Calculated properties

Calculations on NiCo5Pt8Fe2 (space group I-42m, #121) with SevenNet-l3i5 (machine-learned potential) yield an isotropic shear modulus μ (Hill approximation) of 52.32 GPa, an E_Hill of 145.7 GPa, a highest Γ-point phonon frequency of the simulation cell of 276.7 cm-1, an excess enthalpy over a mechanical mixture of P-4m2 FePt4Ni3 and P-4m2 FePt4Co3 of 10.81 meV per atom, a Poisson's ratio (Voigt–Reuss–Hill average) of 0.393 and a longitudinal wave speed c_L in a polycrystal of 4.321 km s⁻¹.

Calculations on a 2D sheet of ZrNCl (zirconium nitride chloride) (space group R-3m, #166) (1-layer) with r2SCAN meta-GGA yield an EA of 4.7 eV.

Calculations on the (11-20) surface of TiS (space group P-6m2) (6.5 Å film) with DFT (PBE) yield a surface energy σ of 1.6 J m-2.

With DFT (PBE), we obtain for a (110)-oriented surface of rutile-type silica (t_film = 8.8 Å) (remark: doubtful: it includes the strain energy of another functional's geometry) a surface energy σ of 1.2 J m-2. In experiments on SiO2 (amorphous), the mean surface energy is 0.27 J/m² (surface enthalpy).

With r2SCAN meta-GGA, we obtain for ordered Hf0.75Zr0.25O2 (space group Amm2, #38) a computed widest DOS gap near the Fermi level E_F of 4.980 eV and a computed energy gap between occupied and unoccupied states of 4.980 eV.

With PBE+D3(BJ), we obtain for a 2D sheet of MoSTe (space group P3m1, #156) (4-layer-thick film) an average nearest-neighbor distance of 2.514 angstrom, a thickness between the outermost atoms of 22.73 angstrom and an average layer-to-layer distance of 6.445 angstrom.

Calculations on SnGeBi4Se8 (space group Cm) with PET-OMAD-S+D3(BJ) (machine-learned potential) yield an incompressibility of 40 GPa.

Calculations on a neutral Se vacancy (VSe) (site 4 of 4) in HfSSe (space group Pm, #6) (24-atom host supercell, chemical potentials taken from the elemental phases) with PET-OMat-S+D3(BJ) (machine-learned potential) yield an E_f of 3.6 eV.

Calculations on C substituting for N (CN) (next to 2 Nb and 4 Ta) in ordered Ta0.5Nb0.5N (space group Pmm2, #25) (doped with 25% carbon) with DFT (PBEsol) yield an a-axis lattice constant of 2.854 angstrom, a unit-cell edge length b of 2.955 angstrom, a unit cell dimension c of 5.116 angstrom, a mean dopant–neighbour distance over the 6 closest atoms of 2.223 angstrom and a relative change in mean atomic volume of 1.248 %.

With DFT (PBEsol), we obtain for O substituting for N (ON) (next to 1 In, 4 Sc and 1 Y) in InSc2YN4 (space group I4/mmm, #139) (on 1 of 16 sublattice sites) a substitution energy E_sub of -2.7 eV.

Calculations on TiGeN2O (space group Cc, #9) with revPBE (remark: doubtful) yield a conduction-band effective mass of 2.12 m0.

With RPBE, we obtain for Heusler InCo2Fe (remark: doubtful) a density of states within about 0.2 eV of the Fermi energy of 0.321 states/eV per atom and a spin polarization P close to the Fermi level of 26.56 %.

Calculations on O substituting for N (ON) (site 2 of 3) in Mo3NbCN3 (space group P3m1, #156) (on 1 of 12 sublattice sites) with DFT (PBEsol) yield an a-axis lattice constant of 2.879 angstrom, a unit cell dimension c of 11.39 angstrom, a mean dopant–neighbour distance over the 6 closest atoms of 2.249 angstrom and a relative change in mean atomic volume of 0.476 %.

Calculations on CuAu-ordered In0.5Ga0.5Sb with DFT-LDA yield a volume per atom of 30 Å³/atom.

Calculations on a (010)-oriented surface of AlGa2SbAs2 (space group Imm2, #44) (t_film = 18.8 Å) with DFT (PBE) yield an EA of 4.1 eV.

With DFT (PBEsol), we obtain for the (010) surface of FeNiF4 (space group Cmmm) (6.7 Å film) a surface energy σ of 0.4 J m-2.

Calculations on a sheet of WSSe (space group P3m1) (4 layers) with r2SCAN meta-GGA (remark: doubtful) yield a valence band maximum below the vacuum level of 4.6 eV.

Calculations on N substituting for O (NO) (4-fold site) in monoclinic hafnia (doped with 6.25% nitrogen) with DFT (PBEsol) yield a computed widest DOS gap near the Fermi level E_F of 3.236 eV and a computed energy gap between occupied and unoccupied states of 0.288 eV. In the lab, undoped HfO2 (P21/c) shows a band gap of 5.9 eV.

Calculations on a neutral Mg vacancy (VMg) in wurtzite magnesium telluride (space group P6_3mc, #186) (36-atom supercell) with rSCAN yield a net μ_spin per cell of 2 μ_B and a highest spin magnetic moment among all atomic sites of 0.222 μ_B.

Calculations on V substituting for Zr (site 2 of 2) in HfZr3O8 (space group Pmm2) (1 in 6) with DFT (PBE) yield a net μ_spin per cell of 1 μ_B and a highest spin magnetic moment among all atomic sites of 0.721 μ_B.

With DFT-LDA, we obtain for a (11-20)-oriented surface of Ga2InAs2Sb (space group P3m1, #156) (t_film = 6.4 Å) a valence band maximum below the vacuum level of 5.2 eV.

Calculations on a (001)-oriented surface of ordered ReSi0.5Ge0.5 (space group P2_1, #4) (t_film = 9.7 Å) with DFT (PBEsol) yield a density of states within about 0.2 eV of the Fermi energy of 0.693 states/eV per atom.

With r2SCAN meta-GGA, we obtain for CuGaSe2 (copper gallium diselenide) (space group P4/mmm, #123) a volume per atom of 18 Å³/atom. As measured, CuGaSe2 (I-42d) has a volume of 21.76 Å³/atom (293 K, diffraction).

With r2SCAN meta-GGA, we obtain for MgHgZnTe3 (space group P3m1) a conduction-band effective mass of 0.08 m0.

Calculations on a (11-20)-oriented surface of ordered Si0.5Sn0.5 (space group R-3m, #166) (6.4 Å slab, dangling bonds saturated with H) with DFT (PBE) yield a computed minimum direct band gap of 1.276 eV.

With DFT-LDA, we obtain for a (100)-oriented surface of Ni3Pt (space group C2/m, #12) (t_film = 8.5 Å) a density of states within about 0.2 eV of the Fermi energy of 1.792 states/eV per atom, a spin polarization P close to the Fermi level of -74.84 % and a highest spin magnetic moment among all atomic sites of 0.741 μ_B.

With DFT (PBE), we obtain for PtRuGeSi (space group P2_1, #4) a lowest optical phonon frequency at Γ (imaginary shown as negative) of 62.44 cm-1.

Calculations on a (10-10) film of Ti (about 10 Å thick, with Al for the outermost Ti) with DFT (PBEsol) yield an average nearest-neighbor distance of 2.787 angstrom, a thickness between the outermost atoms of 8.402 angstrom and a d_NN between a substituted site and the rest of the film of 2.840 angstrom.

With DFT (PBEsol), we obtain for ordered ScGa0.5Al0.5O3 (space group R3, #146) an a-axis lattice constant of 5.109 angstrom and a unit cell dimension c of 13.74 angstrom.

Calculations on a 2D sheet of ordered AlTe0.5Se0.5 with optB86b-vdW (remark: doubtful) yield an EA of 3.8 eV.

With DFT-LDA, we obtain for the (11-20) surface of Zn5S2Te3 (space group R3m) (4.1 Å film) an EA of 3.1 eV.

With DFT-LDA, we obtain for Ti2Cd (space group I4/mmm) a density of states within about 0.2 eV of the Fermi energy of 0.687 states/eV per atom and a mean magnitude of the group velocity on the Fermi surface of 2.661 10⁵ m/s.